Computed values

formula  space group  functional  result  experiment
KNaSi8  P3m1  HSE06  computed least direct gap 0.09 eV  -
NaV2F6  P312, #149  r²SCAN+U  computed least direct gap 0.37 eV  -
ordered In0.75Ga0.25P  P-43m, #215  HSE06  computed least direct gap 1.58 eV  In0.75Ga0.25P (P63mc): band gap = 1.6 eV (nanostructure, 10 K, photoluminescence assigned to band-to-band emission)
La2Mg3Bi4  P-3m1  HSE06  computed least direct gap 0.64 eV  -
NaSrBi  P-62m, #189  HSE06  computed least direct gap 0.79 eV  -
LiAlS2 (lithium aluminum disulfide)  I-42d, #122  HSEsol  computed least direct gap 4.41 eV; density 2.09 g/cm³; energy above competing phases -60 meV/atom  -
TlCuZrSe3  Cmcm, #63  HSE06  computed least direct gap 1.12 eV; density 6.79 g/cm³; energy above competing phases -17 meV/atom  -
MnF3 (manganese(III) fluoride)  Fm-3m, #225  r²SCAN+U  computed least direct gap 0.59 eV  -
MgNiSe2  P-3m1, #164  r2SCAN  computed least direct gap 1.14 eV  -
thallium cadmium fluoride fluoroperovskite  Pm-3m, #221  HSE06  computed least direct gap 5.51 eV  -
Ba2YNbO6 (BYNO)  Fm-3m, #225  HSE06  computed least direct gap 4.55 eV; density 6.11 g/cm³; energy above competing phases -46 meV/atom  band gap = 3.8 eV (powder, diffuse reflectance), density = 6.11 g/cm³
Li2SrCrO4  I-42m, #121  r²SCAN+U  computed least direct gap 2.60 eV  -